Computed values

| Formula | Space group | System | Theory | Remark | Result | lab value |
|---|---|---|---|---|---|---|
| HfNbS4 | P-3m1 | - | r²SCAN+rVV10 | doubtful: it includes the strain energy of another functional's geometry | ΔE_f -1.52 eV/atom | - |
| Ca2HgSb | Fm-3m | - | PET-OMat-S (machine-learned potential) | - | frequency of the lowest Γ-point optical mode (negative values denote imaginary frequencies) 69.01 cm^-1 | - |
| Mo3Ta2ZrC6 | P2/m | +2.4% (001) biaxial strain, out-of-plane dimension fixed | PET-MAD-S 1.6 (machine-learned potential) | - | strain energy 22.98 meV atom⁻¹; avg. in-plane stress (+ = tension) 13.39 GPa | - |
| NbTaK2O6 | P4mm | - | GLLB-SC | - | calculated E_g 3.64 eV | KTa0.5Nb0.5O3 (alloy): band gap = 3.6 eV |
| rhombohedral In2O3 | - | under biaxial strain of +3.6% in the (0001) plane | PET-OMAD-S+D3(BJ) (machine-learned potential) | - | atomic volume 13.0 Å³ per atom | unstrained In2O3 (R-3c): volume = 12.61 Å³/atom (diffraction) |
| CrTi2VC4 | C2/m | +0.8% biaxial strain in the (100) plane | r2SCAN meta-GGA | - | atomic volume 9.4 Å³ per atom | - |
| CaYAlO4 | I4mm | - | MACE-MPA-0 (machine-learned potential) | - | atomic volume 11.5 Å³ per atom | - |
| wurtzite CdS | P63mc | - | PBE+D3(BJ) | - | ΔE_f -0.67 eV/atom | formation enthalpy = -0.84 eV/atom (α (hexagonal), 298 K) |